DFT (LDA) gives Cu2TiSeTe2 in Cmc21 a calculated E_gap of 0.00 eV.
DFT-HSE06 predicts that the (11-20) surface of CdZn3S4 in R3m (5.8 Å film) has a calculated E_gap of 3.36 eV. Experiment gives Cd0.25Zn0.75S (alloy, P63mc) a band gap of 3.2 eV (film, optical absorption).
HSEsol+SOC gives Hf3Zr2S2Se8 in Cm a calculated E_gap of 0.93 eV.
DFT-HSE06 predicts that β-Mn-type Mo3Al2C has a calculated E_gap of 0.00 eV. In experiments on it, the band gap is 0 eV (a metal, no gap).